Crystal & Symmetry & Case & experiment & Functional & Remark & Result \\
\hline
2H-niobium(IV) sulfide & - & (0001) biaxial strain, ε = -1.2% & - & rVV10 & - & density of states within about 0.2 eV of the Fermi level 0.913 states/eV per atom; energy relative to the unstrained cell 3.861 meV/atom; mean in-plane stress, positive in tension -2.788 GPa \\
monoclinic HfPtSSe3 & Pm & - & - & r2SCAN+D3(BJ) & - & density 7.938 g/cm³; mean distance to the nearest neighbour 2.492 Å; lattice constant a 5.973 Å; lattice constant b 3.687 Å; lattice constant c 6.103 Å; β of the conventional cell 90.64 ° \\
tetragonal intermetallic Cu4AgAl5 & P4/mmm & - & - & AM05 & - & volume 13.7 Å³/atom \\
orthorhombic Ga3B2Sb5 & Imm2 & - & - & r2SCAN meta-GGA & - & volume 24.1 Å³/atom \\
L12 VRh3 & - & under uniaxial strain of -1.2% in the [001] direction & - & HISS & - & density of states within about 0.2 eV of the Fermi level 0.354 states/eV per atom; mean Fermi velocity 6.893 10⁵ m/s; energy relative to the unstrained cell 2.060 meV/atom; uniaxial stress, positive in tension -4.278 GPa \\
galena (lead monosulfide) & Fm-3m & (111) biaxial strain, ε = -2% & unstrained PbS (Fm-3m): volume 25.86 Å³/atom (120 K, diffraction) & PET-OMAD-S (machine-learned potential) & - & volume 25.3 Å³/atom \\
tetragonal intermetallic Ti2CuIn & P4/mmm & - & - & r2SCAN meta-GGA & - & density 6.821 g/cm³; mean distance to the nearest neighbour 2.802 Å; lattice constant a 3.962 Å; lattice constant c 4.250 Å; mean distance from the In site to its 12 nearest neighbours 2.871 Å \\
tetragonal BaSrCa2Sb2O & I4mm & (001) biaxial strain, ε = -3.6% & - & HSE06 hybrid DFT & - & calculated smallest direct gap 1.084 eV; energy relative to the unstrained cell 26.78 meV/atom; mean in-plane stress, positive in tension -4.273 GPa \\
TaReMoP3 & Cm & - & - & PET-MAD-S 1.6 (machine-learned potential) & - & lowest optical phonon at the zone centre (negative if imaginary) 113.0 cm⁻¹ \\
tetragonal ordered HgSn0.5Ge0.5As2 & I-4 & - & - & DFT (PBEsol) & - & elastic constant C44 35.05 GPa; highest zone-centre vibration of the computed cell 246.1 cm⁻¹; Poisson's ratio (Hill average) 0.305; longitudinal speed of sound in a polycrystal 3.651 km/s; transverse speed of sound in a polycrystal 1.935 km/s; elastic Debye temperature 215.7 K \\
FeO4 & I-42m & at 6 GPa & - & HSE06+D3 & doubtful: two programs disagree under rVV10 & calculated smallest direct gap 1.744 eV \\
tetragonal cobalt rhodium silicide (CoRhSi4) & I422 & - & - & r2SCAN meta-GGA & - & density 5.821 g/cm³; mean distance to the nearest neighbour 2.418 Å; mean distance from Co to its 10 nearest neighbours 2.475 Å; mean distance from Rh to its 10 nearest neighbours 2.475 Å \\
monoclinic K2PtSeS & C2/c & - & - & PET-OMat-S (machine-learned potential) & - & shear modulus (Hill average) 13.89 GPa; Young's modulus (Hill average) 36.10 GPa; highest zone-centre vibration of the computed cell 297.8 cm⁻¹; energy of mixing from K2PtSe2 and K2PtS2 in the Immm structure 6.626 meV/atom; Poisson's ratio (Hill average) 0.300; longitudinal speed of sound in a polycrystal 3.186 km/s \\
monoclinic Mn2HgSeTe2 & Cm & - & - & r2SCAN meta-GGA & not the ground state & largest spin moment on one atom 4.527 μB \\
rock-salt MgS & Fm-3m & - & volume 17.61 Å³/atom (diffraction) & DFT-LDA & - & volume 16.8 Å³/atom \\
SrMg2Pd & R3m & - & - & DFT (PBEsol) & - & volume 26.2 Å³/atom \\
rhombohedral Sc2GeC & R3m & - & - & r2SCAN+SOC & - & energy of formation -0.75 eV/atom \\
tetragonal lanthanum gold zinc germanide (LaAuZn2Ge) & I4mm & - & - & PET-OMat-S (machine-learned potential) & - & volume 20.6 Å³/atom \\
triclinic B6As3PSb2 & P1 & - & - & r2SCAN+D3(BJ)-ATM & doubtful: it includes the strain energy of another functional's geometry & energy of formation 0.01 eV/atom \\
MgPb2SSe2 & Cmc21 & - & - & HISS & - & volume 27.5 Å³/atom \\
tetragonal strontium scandium oxide (Sr2ScO4) & I4/mmm & - & - & HSE06 hybrid DFT & - & energy of formation -2.72 eV/atom \\
orthorhombic intermetallic SrLaFe & Cmcm & - & - & HSE06 hybrid DFT & doubtful: it relaxed to a cell whose proportions differ from the given one's by over 8% & calculated band gap 0.00 eV \\
ScZrRuCu & P4mm & - & - & rev-vdW-DF2 & - & density of states within about 0.2 eV of the Fermi level 0.802 states/eV per atom \\
triclinic In2Si2S3O3 & P1 & - & - & HSE06 hybrid DFT & - & calculated smallest direct gap 2.840 eV \\
tetragonal titanium copper silicide (TiCu2Si) & P4/mmm & - & - & r2SCAN meta-GGA & - & volume 13.0 Å³/atom \\
cubic Ca6Pb2NF & Fm-3m & - & - & DFT (PBEsol) & - & volume 23.2 Å³/atom \\
Ca2InIO6 & R3 & - & - & LC-ωPBE & - & calculated band gap 7.90 eV \\
zinc blende beryllium selenide & - & at 5 GPa & BeSe (F-43m): highest zone-centre phonon 501 cm⁻¹ (film, Raman scattering) & r2SCAN meta-GGA & without LO-TO splitting & top optical phonon 537 cm-1 \\
orthorhombic Ca2CdAsSb & Cmc2_1 & - & - & r2SCAN meta-GGA & - & calculated smallest direct gap 1.116 eV \\
rhombohedral ordered PbS0.2Se0.6Te0.2 & R3m & - & - & HSE12 & - & calculated smallest direct gap 0.888 eV \\
tetragonal ordered Mg0.75Zn0.25Se & P4/mmm & - & - & r2SCAN meta-GGA & doubtful & hole mass (harmonic mean over directions) 0.533 m_e \\
tetragonal sodium lead antimonide (NaPbSb) & P4/nmm & - & - & r2SCAN+rVV10 & - & density of states within about 0.2 eV of the Fermi level 0.154 states/eV per atom \\